When Ba2ScFeO6 (Fm-3m) is calculated with DFT-PBEsol, the maximum local spin moment is 2.212 μ_B.
When Cr2MoTe6 (C2/m) (constrained to the V2MoTe6 lattice) is calculated with hybrid DFT (HSE06) (remark: doubtful), the maximum local spin moment is 3.093 μ_B.
When Cs2IrCl2Br4 (I4/mmm) is calculated with hybrid DFT (HSE06), the maximum local spin moment is 0.716 μ_B.
When MgMnTeO6 (P312) is calculated with hybrid DFT (HSE06) (remark: not the ground state), the maximum local spin moment is 2.907 μ_B.
When fluorite AmO2 is calculated with AM05+U, the maximum local spin moment is 5.684 μ_B.
We ran DFT-PBEsol on PrSCl (P4/nmm) (+2.4% shear strain between [110] and [001]) and found that its maximum local spin moment is 1.923 μ_B and its shearing stress is 0.829 GPa.
As measured, TbHO2 (P21/m) has an ordered moment of 8.02 μB (for Tb, at 4.2 K, by neutron diffraction, on a powder). We ran DFT (r2SCAN) on TbHO2 (P21/m) and found that its maximum local spin moment is 5.825 μ_B.
When EuCuSF (P4/nmm) ([001] axis strained by +2%, remaining dimensions unchanged) is calculated with DFT-PBEsol, the maximum local spin moment is 6.619 μ_B, the energy relative to the unstrained structure is 1.797 meV atom⁻¹ and the axial stress under uniaxial loading (tensile positive) is 2.260 GPa.
We ran ωB97X on KGdTe2 (R-3m) (+1.5% uniaxial deformation along [1-100]) and found that its maximum local spin moment is 6.862 μ_B.
When USSe (Pnma) (+1.5% uniaxial strain along [100]) is calculated with MVS (remark: doubtful: the cells may be in different spin or electronic states, so their differences needn't come from the stated change), the maximum local spin moment is 2.048 μ_B.
When trirutile CuTa2O6 (-4.5% uniaxial deformation along [110]) is calculated with PBE0, the maximum local spin moment is 0.800 μ_B.
When Cr4AgHgSe8 (F-43m) (tetrahedral spin order) is calculated with DFT (r2SCAN), the maximum local spin moment is 2.844 μ_B and the energy relative to the ferromagnetically initialized state is 75.63 meV per Cr atom.
When EuPtGe3 (I4mm) (on the lattice of EuCoGe3) is calculated with DFT-PBEsol, the maximum local spin moment is 6.489 μ_B.
We ran PBE+U on Na2Ni2TeO6 (C2/m) and found that its maximum local spin moment is 1.770 μ_B.
When MgVF6 (C2/m) (56% unlike-species pairs, C2/m ordering) is calculated with hybrid DFT (HSE06), the maximum local spin moment is 0.823 μ_B and the E − E(C2/m order, 100% unlike pairs) is 80.65 meV atom⁻¹.
We ran DFT (r2SCAN) on BaCaRuBO6 (F-43m) (remark: not the ground state) and found that its maximum local spin moment is 1.612 μ_B.
We ran DFT (r2SCAN) on double perovskite Ca2CoWO6 (ferromagnetic order) and found that its maximum local spin moment is 2.686 μ_B.
When CrAs2 (Pnnm) (spins parallel) is calculated with hybrid DFT (HSE06), the maximum local spin moment is 2.215 μ_B.
We ran DFT-PBEsol on CrRh4NiAl2 (P4/mmm) (constrained to the CrRh4NiGa2 lattice) and found that its maximum local spin moment is 2.232 μ_B.
We ran hybrid DFT (HSE06) on MnRhCl6 (C2) (parallel spin configuration) and found that its maximum local spin moment is 3.909 μ_B.
When NaSr2Fe2N3 (Cc) (constrained to the NaBa2Fe2N3 lattice) is calculated with DFT-PBEsol, the maximum local spin moment is 2.066 μ_B.
We ran DFT-PBEsol on CaCoF5 (C2/m) and found that its maximum local spin moment is 3.039 μ_B.
When K2Pd2CoS4 (Fmmm) (ferromagnetic order) is calculated with hybrid DFT (HSE06), the maximum local spin moment is 1.062 μ_B.
We ran DFT (r2SCAN) on Co2SbPO6 (Cmcm) (remark: not the ground state) and found that its maximum local spin moment is 2.704 μ_B.
We ran r2SCAN+rVV10 on C14H24N2NiO15P4 (C2/c) (external pressure of 2 GPa) and found that its maximum local spin moment is 1.677 μ_B.
When Sr2CaCoS6 (P21/c) (constrained to the Sr2CaIrS6 lattice) is calculated with hybrid DFT (HSE06), the maximum local spin moment is 1.712 μ_B.
We ran DFT (LDA) on C4H12Br4FeAs (F-43m) (shear strain of +4.5% between the [001] and [110] directions) and found that its maximum local spin moment is 3.547 μ_B.
When LiLa2FeO6 (R-3) (-3% (11-20) biaxial strain) is calculated with PBEsol+U (remark: not the ground state), the maximum local spin moment is 2.775 μ_B.
We ran hybrid DFT (HSE06) on Y3Fe2B2N3 (I4/mmm) (ferromagnetic order) and found that its maximum local spin moment is 2.080 μ_B.
When BaCo2F6 (P-31m) is calculated with rSCAN, the maximum local spin moment is 2.628 μ_B.
Experiment gives Fe3PO7 (R3m) an ordered moment of 4.3 μB (rhombohedral, non-centrosymmetric, powder, for Fe). We ran vdW-DF2 on grattarolaite (Fe3PO7) (R3m) (remark: not the ground state) and found that its maximum local spin moment is 3.952 μ_B.
We ran DFT (r2SCAN) on Ba4TiRuO8 (Cmmm) (-0.5% uniaxial deformation along [010]) and found that its maximum local spin moment is 1.415 μ_B, its energy relative to the unstrained structure is 0.246 meV atom⁻¹ and its axial stress under uniaxial loading (tensile positive) is -0.807 GPa.